At the HSE12s level, KHgH3 [Pm-3m] shows a calculated band gap of 0.0 eV.

At the SevenNet-l3i5 (machine-learned potential) level, ScPdGa [P-6m2, #187] (remark: without LO-TO splitting) shows a highest zone-center phonon frequency of 209 cm⁻¹.

At the rev-vdW-DF2 level, NbF5 (niobium pentafluoride) [P4/n, #85] shows a mean electron effective mass of 3.24 electron masses.

According to PBEsol, K2AuCuSe2 [C2/m, #12] has a mean electron effective mass of 0.33 electron masses.

According to LDA, PtTaF6 [C2/m, #12] (-3.6% (100) biaxial strain) has a volume of 13 Å³ per atom.

According to r²SCAN, AuCu2Al [P4/mmm, #123] has a volume of 14 Å³ per atom.

According to SevenNet-l3i5 (machine-learned potential), MgB2Te4 [I4/m, #87] has a formation energy of 0.1 eV per atom.

According to HSE06+D3(BJ), Ca2TeSeS2 [Pm, #6] (in the Ba2TeSeS2 lattice) has a calculated band gap of 1.9 eV.

According to SCAN, SrGeH6 [Fm-3m, #225] has a formation energy of 0.1 eV per atom.

At the r²SCAN level, Zr2FeAu [Pmc21] shows a density of states within about 0.2 eV of the Fermi level of 0.879 states/eV per atom.

According to r²SCAN, Si5C [P2/m] has a volume of 17 Å³ per atom.

According to WC, MoP (molybdenum phosphide) [P6_3/mmc, #194] (+1% (0001) biaxial strain) has a calculated band gap of 0.0 eV. In the lab, unstrained MoP (P-6m2) shows a band gap of 0 eV (a metal, no gap).